How well do first-principles methods describe InNbO4 (P2/c)?

Volume: calculated: vdW-DF-cx 12.1 Å³/atom; HSE06 12.01 Å³/atom; PBE0 12.01 Å³/atom; BEEF-vdW 12.56 Å³/atom; LDA 11.71 Å³/atom; PET-OMAD-S (machine-learned potential) 12.07 Å³/atom; revPBE+D3 12.24 Å³/atom; r2SCAN+SOC 12.09 Å³/atom; RPBE 12.78 Å³/atom; PBEsol 12.06 Å³/atom; r2SCAN+D3(BJ) 12 Å³/atom; r²SCAN 12.09 Å³/atom; PBE 12.46 Å³/atom; MS2 12.08 Å³/atom | experiment: 11.96 Å³/atom (diffraction)
Bulk modulus: calculated: BLYP 151 GPa; PBE0 187 GPa; r2SCAN+D4 184 GPa; PBEsol 174.4 GPa; PBE 161 GPa; optB88-vdW 167 GPa; r2SCAN+rVV10 185 GPa; LDA 186 GPa; r2SCAN+D3 184 GPa; vdW-DF2 148 GPa; PET-MAD, Reuss's bound at 300 K, on a structure that the potential relaxed and DFT didn't 168 GPa; revTPSS 168 GPa; r²SCAN 182 GPa; HSE06 186 GPa | experiment: 179 GPa (wolframite)
Highest zone-center phonon (calculated without LO-TO splitting): calculated: SevenNet-0+D3(BJ) (machine-learned potential) 774.6 cm⁻¹; PBEsol 790.9 cm⁻¹; HSE12s+SOC 847.2 cm⁻¹; CAM-B3LYP 838.6 cm⁻¹; HSE06 824.9 cm⁻¹; PET-OMAD-S (machine-learned potential) 778.6 cm⁻¹; r2SCANh 824 cm⁻¹; CHGNet 0.3.0 (machine-learned potential) 710.1 cm⁻¹; PET-MAD-S 1.6 (machine-learned potential) 778.5 cm⁻¹; r²SCAN 807 cm⁻¹ | experiment: 817 cm⁻¹ (powder, Raman spectroscopy)